DFT-r2SCAN predicts that Al<sub>4</sub>Co<sub>2</sub>Sc<sub>3</sub> (P-6) has an atomic volume of 16.4 Å³/atom.
r2SCAN+D4 gives Au3TeBr (R3m) an atomic volume of 27.8 Å³/atom.
DFT-r2SCAN predicts that CoNaGeO<sub>4</sub> (Imma) has an atomic volume of 10.3 Å³/atom.
DFT-r2SCAN predicts that Ni2Be2Cd (I4/mmm) has an atomic volume of 11.9 Å³/atom.
DFT-r2SCAN predicts that Cr<sub>2</sub>BeS<sub>4</sub> (Fd-3m) has an atomic volume of 16.2 Å³/atom.
DFT-r2SCAN predicts that ZrNF (zirconium nitride fluoride) (R-3m) has an atomic volume of 11.8 Å³/atom.
DFT-r2SCAN gives CoMnO<sub>5</sub>P (C2/c) an atomic volume of 10.9 Å³/atom.
r2SCANh predicts that CrF<sub>2</sub> (chromium difluoride) (Pbam) has an atomic volume of 13.4 Å³/atom. When CrF2 (P21/c) is measured, the volume is 12.96 Å³/atom (diffraction).
DFT-HSE06 gives SnPdYLi (F-43m) an atomic volume of 18.8 Å³/atom.
r2SCAN+rVV10 gives NbF<sub>4</sub> (niobium tetrafluoride) (Immm) an atomic volume of 13.4 Å³/atom.
r2SCAN+rVV10 predicts that Sn<sub>2</sub>Ti<sub>5</sub>S<sub>12</sub> (C2/m) has an atomic volume of 21.7 Å³/atom.
DFT-r2SCAN predicts that Co<sub>13</sub>La<sub>6</sub>Sb (I4/mcm) has an atomic volume of 18.9 Å³/atom.